Q: What does GGA-PBEsol give for SrMnO3 (strontium manganite) (Pm-3m, #221) (remark: not the ground state)?
A: The net magnetization is 0.60 μB/atom.

Task: estimate the RPBE result for strontium hafnium manganese oxide (Sr2HfMnO6) (P4/mmm, #123) (remark: not the ground state).
Answer: net magnetization 0.30 μB/atom

Task: estimate the TPSS result for the W-Fe compound WFe (Cmmm, #65) (+2% uniaxial strain parallel to [001]).
Answer: net magnetization 0.00 μB/atom

Task: estimate the GGA-PBE result for the Ni-Pt compound NiPt2 (Fm-3m, #225).
Answer: net magnetization 0.58 μB/atom

Task: estimate the PBE+U result for barium scandium iron oxide (Ba4Sc2Fe2O9) (Fmmm, #69).
Answer: net magnetization 0.00 μB/atom

Task: estimate the PBE+U result for an ultrathin sheet of Br2FeGaO2.
Answer: net magnetization 0.00 μB/atom

Q: What does GGA-PBE give for CrFeAlSb (P21) (-2% uniaxial strain along [001])?
A: The net magnetization is 0.99 μB/atom.

Q: What does vdW-DF give for the Co-Fe compound CoFe (Cmmm, #65) (+1% uniaxial strain parallel to [001])?
A: The net magnetization is 2.13 μB/atom.
In the lab, unstrained CoFe (CsCl type (B2), Pm-3m) shows a saturation moment per atom of 2.35 μB (atomically ordered).

Task: estimate the LDA result for hafnium vanadium selenide (HfVSe4) (P-3m1, #164).
Answer: net magnetization 0.16 μB/atom

Q: What does HSE give for Na2NiTiO4 (P2/m) (-0.75% biaxial strain in the (100) plane)?
A: The net magnetization is 0.25 μB/atom.

Q: What does LDA give for Ca2Ti2MnO8 (C2/m)?
A: The net magnetization is 0.23 μB/atom.

Task: estimate the rSCAN result for platinum vanadium silicide (PtVSi) (P63/mmc, #194) (+0.75% equibiaxial strain in (0001)).
Answer: net magnetization 0.79 μB/atom

Q: What does r²SCAN give for barium iron oxide (BaFeO3) (Pm-3m, #221) (applied [001]–[110] shear of +0.75%)?
A: The net magnetization is 0.80 μB/atom.
In the lab, unstrained BaFeO3 (cubic perovskite, Pm-3m) shows a saturation moment per atom of 0.7 μB (powder, in a saturating field, magnetisation).

Task: estimate the PBE0 result for scandium gold iron oxide (ScAu2FeO4) (C2/m, #12) (-0.5% equibiaxial strain in (001)).
Answer: net magnetization 0.00 μB/atom

Q: What does PBEsol+U give for C2CuFeO6 (R-3, #148)?
A: The net magnetization is 0.50 μB/atom.

Q: What does GGA-PBE give for iron nickel oxide (FeNiO2) (P4/mmm, #123) (-2.25% biaxial (001) strain at constant perpendicular cell length)?
A: The net magnetization is 1.50 μB/atom.

Q: What does GGA-PBEsol give for D022 VPd3 (I4/mmm) (-1.2% biaxial strain in the (001) plane)?
A: The net magnetization is 0.09 μB/atom.

Task: estimate the revPBE result for potassium copper manganese sulfide (KCu3MnS4) (P-43m, #215).
Answer: net magnetization 0.33 μB/atom

Q: What does GGA-PBEsol give for Sr2FeNbO6 (strontium iron niobate) (P4/mmm, #123) (+3% equibiaxial strain in (110))?
A: The net magnetization is 0.40 μB/atom.

Task: estimate the PBE+U result for nickel silver fluoride (Ni2Ag2F7) (C2/m, #12).
Answer: net magnetization 0.18 μB/atom

Q: What does revPBE give for an ultrathin sheet of CoCuSeTe (lattice fixed to that of FeCoSeTe)?
A: The net magnetization is 0.60 μB/atom.

Q: What does LDA give for the Ti-Ir-Ni compound Ti4Ir5Ni (P4/mmm, #123) (remark: doubtful)?
A: The net magnetization is 0.00 μB/atom.

Q: What does r2SCANh give for MnO6Se2 (P21/c, #14)?
A: The net magnetization is 0.33 μB/atom.

Q: What does GGA-PBEsol give for the Fe-Co-Pt compound Fe6CoPt (P4/mmm, #123) (+2% equibiaxial strain in (001))?
A: The net magnetization is 2.27 μB/atom.

Q: What does GGA-PBEsol give for Hf2Cr3N5 (I4/mmm) (remark: not the ground state)?
A: The net magnetization is 0.75 μB/atom.

Q: What does r²SCAN give for K2Ti4Cr2O13 (C2/m)?
A: The net magnetization is 0.19 μB/atom.

Task: estimate the PBE+U result for chromium cobalt silver oxide (Cr3CoAg3O8) (C2/m, #12).
Answer: net magnetization 0.13 μB/atom

Q: What does GGA-PBEsol give for chromium iron cobalt germanide (CrFeCo4Ge2) (R-3m, #166) (lattice fixed to that of CrFeRh4Ge2)?
A: The net magnetization is 1.25 μB/atom.

Q: What does GGA-PBEsol give for L11 CoPt?
A: The net magnetization is 1.07 μB/atom.
As measured, CoPt (CuAu type, P4/mmm) has a saturation moment per atom of 1 μB (0 K, ordered state).

Q: What does LDA give for iron thallium telluride (Fe3TlTe3) (P63/m, #176) (under uniaxial strain of +2.4% in the [0001] direction, other dimensions fixed)?
A: The net magnetization is 0.88 μB/atom.

Q: What does GGA-PBEsol give for lanthanum ruthenium aluminum oxide (La2RuAlO6) (I4/m, #87) (+1% biaxial (001) strain at constant perpendicular cell length)?
A: The net magnetization is 0.10 μB/atom.

Q: What does LDA give for the Mn-Li compound MnLi (Pm-3m, #221)?
A: The net magnetization is 0.00 μB/atom.